Simulation summary

Task: estimate the HSE03 result for the S_Cl defect in a sheet of YLuCl6 (site fraction 1/24).
Answer: calculated max. energy gap near EF 3.138 eV, calculated energy of the lowest unoccupied state relative to the highest occupied state 2.189 eV, M_tot per cell 1 μB and largest local magnetic moment (spin contribution) 0.524 μB

Task: estimate the HSE06+D3(BJ) result for the V_O^{×} defect (4-fold site) in monoclinic SrAg4CdO4 (C2) (supercell size: 30 atoms).
Answer: calculated max. energy gap near EF 1.435 eV and calculated energy of the lowest unoccupied state relative to the highest occupied state 1.435 eV

Q: What does GGA-PBEsol give for the Sb_Si defect (site 1 of 2) in rhombohedral MgZnSi2O6 (R3) (site fraction 1/8)?
A: The calculated max. energy gap near EF is 2.801 eV and the calculated energy of the lowest unoccupied state relative to the highest occupied state is 0.000 eV.

Task: estimate the HSE06 result for the As_Te defect (site 6 of 7) in monoclinic W4SeTe7 (Cm) (site fraction 1/14) (remark: doubtful).
Answer: calculated max. energy gap near EF 0.834 eV, M_tot per cell 0.000 μB and largest local magnetic moment (spin contribution) 0.000 μB

Q: What does r²SCAN give for rhombohedral dialuminum triselenide (R3)?
A: The calculated max. energy gap near EF is 1.576 eV and the calculated energy of the lowest unoccupied state relative to the highest occupied state is 1.576 eV.
Measurements on Al2Se3 (defect wurtzite, P63mc) find a band gap of 3.1 eV (300 K).

Task: estimate the r²SCAN result for the Cl_S defect (site 3 of 4) in trigonal InGa3S4 (P3m1) (site fraction 1/16) (remark: doubtful: the moment doesn't fit the electron count, so bands are partly filled on this k-mesh).
Answer: calculated max. energy gap near EF 0.779 eV and calculated energy of the lowest unoccupied state relative to the highest occupied state 0.000 eV

Task: estimate the WC result for the Sn_Se^{×} defect (site 6 of 7) in monoclinic SnGa4Se7 (Pc) (supercell size: 24 atoms).
Answer: calculated max. energy gap near EF 0.397 eV and calculated energy of the lowest unoccupied state relative to the highest occupied state 0.397 eV
Experimentally, undoped SnGa4Se7 (Pc) has a band gap of 2.55 eV.

Task: estimate the GFN1-xTB (tight binding) result for the Nb_W defect in hexagonal WMoS2Se2 (P-6m2) (site fraction 1/4).
Answer: calculated max. energy gap near EF 0.444 eV and calculated energy of the lowest unoccupied state relative to the highest occupied state 0.000 eV
In the lab, WMoS2Se2 (alloy, P63/mmc) shows an optical gap of 1.74 eV (nanostructure, UV-Vis absorbance).

Q: What does HSE06 give for a neutral Se vacancy in a sheet of HfSSe (36-atom cell) (remark: doubtful: the k-mesh, or the interpolation on it, may be too coarse)?
A: The calculated max. energy gap near EF is 1.669 eV, the M_tot per cell is 0.000 μB and the largest local magnetic moment (spin contribution) is 0.000 μB.

Q: What does r2SCANh+D4 give for the Ag_Mg defect in tetragonal MgZnO2 (P-4m2) (site fraction 1/8)?
A: The calculated max. energy gap near EF is 1.572 eV, the calculated energy of the lowest unoccupied state relative to the highest occupied state is 1.044 eV, the M_tot per cell is 1 μB and the largest local magnetic moment (spin contribution) is 0.362 μB.
Measurements on Mg0.5Zn0.5O (alloy) find a band gap of 4.5 eV (film, metastable solid solution).

Q: What does LDA give for the S_N defect (site 2 of 2) in hexagonal boron nitride (P-6m2) (site fraction 1/18)?
A: The calculated max. energy gap near EF is 2.976 eV and the calculated energy of the lowest unoccupied state relative to the highest occupied state is 0.061 eV.
Experimentally, undoped BN (P-6m2) has an optical gap of 6.04 eV (deep-UV cryogenic micro-photoluminescence of the exciton).

Q: What does BLYP give for a neutral Zn vacancy (site 1 of 2) in BeZn3O4 (I-42m) (32-atom cell)?
A: The calculated max. energy gap near EF is 1.543 eV and the calculated energy of the lowest unoccupied state relative to the highest occupied state is 0.228 eV.

Q: What does HSE06@PBE give for HfZrSnS6 (P3m1)?
A: The calculated max. energy gap near EF is 1.718 eV and the calculated energy of the lowest unoccupied state relative to the highest occupied state is 1.718 eV.

Task: estimate the r2SCAN+rVV10 result for the P_O defect (1-fold site) in orthorhombic magnesium metavanadate (Amm2) (site fraction 1/24).
Answer: calculated max. energy gap near EF 0.760 eV and calculated energy of the lowest unoccupied state relative to the highest occupied state 0.410 eV

Task: estimate the PBE0@PBE result for trigonal CdZnS2 (P3m1).
Answer: calculated max. energy gap near EF 3.285 eV and calculated energy of the lowest unoccupied state relative to the highest occupied state 3.285 eV

Q: What does GGA-PBE give for BaSrTi2O6 (P4mm)?
A: The calculated max. energy gap near EF is 1.843 eV and the calculated energy of the lowest unoccupied state relative to the highest occupied state is 1.843 eV.
In experiments on Ba0.5Sr0.5TiO3 (alloy, Pm-3m), the optical gap is 3.96 eV (film).